1. Ge3Si3N8 (space group C2), +2% biaxial strain in the (010) plane: GGA-PBEsol lattice constant a 9.557 Å, cell parameter along the b axis 6.497 Å, c-axis lattice parameter 6.710 Å, calculated density 4.625 g cm⁻³, mean nearest-neighbour (NN) spacing 1.774 Å, min. N–1NN distance 1.742 Å
2. HfAl (space group P4/mmm), on the lattice of TiAl: r²SCAN B_0 197 GPa
3. Hf5ZrCN5 (space group Cm): GGA-PBEsol average volume per atom 11.6 Å³ per atom
4. HfZrCuP (space group P21/m): GGA-PBE average volume per atom 16.9 Å³ per atom
5. GaAl2As2Sb (space group Imm2): vdW-DF-cx (remark: doubtful: it includes the strain energy of another functional's geometry) formation energy per atom -0.30 eV atom⁻¹
6. Pt4GeSi3 (space group Pm): SCAN density of states within about 0.2 eV of the Fermi energy 0.217 states/eV per atom
7. InScN2 (space group P-4m2), +1% biaxial strain in the (001) plane: PBE0 computed lowest direct band-gap energy E_dir 3.696 eV
8. Hf2Sn2SeS7 (space group P1): GGA-PBEsol lattice constant a 5.932 Å, cell parameter along the b axis 6.367 Å, c-axis lattice parameter 6.427 Å, calculated density 6.146 g cm⁻³, mean nearest-neighbour (NN) spacing 2.547 Å, min. S–1NN distance 2.505 Å
9. chalcopyrite CuGaS2 (space group I-42d): DFT-LDA CBM effective mass 0.09 m₀; vs lab value: electron mass = 0.13 m_e (phase-shift-difference)
10. Ga2AlBN4 (space group Pm): GGA-PBEsol lattice constant a 4.881 Å, cell parameter along the b axis 3.014 Å, c-axis lattice parameter 5.259 Å, calculated density 5.007 g cm⁻³, mean nearest-neighbour (NN) spacing 1.742 Å, conventional unit cell angle β 90.53 deg
11. half-Heusler ScNiBi (space group F-43m): SevenNet-0 (machine-learned potential) (remark: without LO-TO splitting) ω_max(Γ) 183 cm⁻¹
12. LiMg6InO8 (space group P4/mmm), +0.75% biaxial strain in the (110) plane: GGA-PBE strain perpendicular to the (110) plane -0.342 %
13. MnCo7 (space group P4/mmm), -2.4% biaxial strain in the (001) plane: GGA-PBEsol net magnetization 1.23 Bohr magnetons per atom
14. GaCoO3 (space group Pm-3m), on the lattice of InCoO3: DFT-LDA density of states within about 0.2 eV of the Fermi energy 0.709 states/eV per atom, degree of spin polarisation around E_F -63.06 %, largest on-site spin moment 1.352 μB
15. Cd3SeTe2 (space group I-4m2), -2.4% uniaxial strain along [100]: HSE06@PBE computed electronic band gap 1.19 eV
16. HfNbMo2 (space group P2/m): SevenNet-l3i5 (machine-learned potential) formation energy per atom -0.01 eV atom⁻¹
17. VCrO2F2 (space group C2/c): PBE+U formation energy per atom -2.62 eV atom⁻¹
18. W3MoRu2 (space group Amm2), at 16 GPa: SCAN average volume per atom 14.3 Å³ per atom
19. CuInSn2P4 (space group I-4): GGA-PBE (remark: doubtful: the gap is so narrow that the bands may be inverted) CBM effective mass 0.03 m₀
20. Ba2TiNbO6 (space group P4/mmm): SevenNet-0 (machine-learned potential) Voigt–Reuss–Hill shear modulus 82.07 GPa, polycrystalline Young's modulus (Hill) 209.7 GPa, elastic tensor component C11 267.5 GPa, elastic tensor component C12 100.7 GPa, elastic tensor component C13 103.4 GPa, elastic tensor component C33 262.5 GPa
21. Sc (space group Fm-3m): PET-OMat-S (machine-learned potential) Voigt–Reuss–Hill shear modulus 20.47 GPa, polycrystalline Young's modulus (Hill) 53.91 GPa, elastic tensor component C11 63.30 GPa, elastic tensor component C12 42.00 GPa, elastic tensor component C44 31.63 GPa, Hill-averaged Poisson ratio 0.317; vs lab value: Sc (hcp, P63/mmc): shear modulus = 28.8 GPa (polycrystal); Sc (α, P63/mmc): Poisson's ratio = 0.279; Sc (α, hcp, P63/mmc): Young's modulus = 75.2 GPa (300 K)
22. PbCd3S2Se2 (space group Cm): GGA-PBEsol min. Se–1NN distance 2.615 Å, distance from selenium to the furthest atom in its first coordination sphere 2.913 Å
23. PdFe5 (space group P-6m2): r²SCAN (remark: doubtful: it includes the strain energy of another functional's geometry) formation energy per atom 0.25 eV atom⁻¹
24. marcasite-type RuSb2 (space group Pnnm): PET-OMat-S (machine-learned potential) average volume per atom 21.8 Å³ per atom; vs lab value: volume = 21.05 Å³/atom (diffraction)